Calculated properties

Q: What does r2SCAN give for monoclinic MgSiS$_{4}$ in C2/m, No. 12?
A: The volume is 21.0 A^3/atom.

Task: estimate the r2SCAN result for monoclinic NaAlSi$_{2}$S$_{6}$ in Cc, No. 9.
Answer: volume 23.5 A^3/atom

Task: estimate the r2SCAN result for NaHgBi in F-43m.
Answer: volume 28.9 A^3/atom

Q: What does r2SCAN give for hexagonal SrNiAsH$_{2}$ in P-6m2, No. 187?
A: The volume is 13.8 A^3/atom.

Task: estimate the HSE06+D3 result for monoclinic ordered TeI$_{0.5}$Br$_{0.5}$ in C2/m, No. 12.
Answer: volume 33.0 A^3/atom

Q: What does r2SCAN give for L12 Pt$_{3}$Zn?
A: The volume is 14.8 A^3/atom.
In the lab, it shows a volume of 14.75 Å³/atom (diffraction).

Task: estimate the r2SCAN result for tetragonal Li$_{2}$AuPS$_{4}$ in I-4, No. 82.
Answer: volume 20.1 A^3/atom

Task: estimate the r2SCAN result for tetragonal TmAu$_{2}$ in I4/mmm, No. 139.
Answer: volume 20.0 A^3/atom
Experimentally, it has a volume of 19.69 Å³/atom (diffraction).

Q: What does r2SCAN give for monoclinic SeO$_{2}$ in Cc, No. 9?
A: The volume is 15.8 A^3/atom.
Experiment gives SeO2 (P42/mbc) a volume of 14.75 Å³/atom (286 K, diffraction).

Q: What does r2SCAN+rVV10 give for orthorhombic Cs$_{2}$CdTe$_{2}$ in Ibam, No. 72?
A: The volume is 44.9 A^3/atom.

Task: estimate the r2SCAN+rVV10 result for tetragonal TiSi$_{2}$O$_{6}$ in P4$_{3}$2$_{1}$2, No. 96.
Answer: volume 15.2 A^3/atom

Task: estimate the r2SCAN+D3 result for tetradymite-type Bi$_{2}$Te$_{2}$Se.
Answer: volume 33.0 A^3/atom

Task: estimate the r2SCAN result for hexagonal CaYGa$_{2}$Si$_{2}$ in P-6m2, No. 187.
Answer: volume 20.6 A^3/atom

Q: What does r2SCAN give for Y3Co3Si7 in Amm2?
A: The volume is 15.8 A^3/atom.

Task: estimate the r2SCAN+rVV10 result for monoclinic Mg$_{6}$Al$_{6}$As$_{8}$S$_{15}$ in P2/m, No. 10.
Answer: volume 21.2 A^3/atom

Task: estimate the r2SCAN+rVV10 result for monoclinic KLiBe$_{2}$F$_{6}$ in P2$_{1}$, No. 4.
Answer: volume 11.9 A^3/atom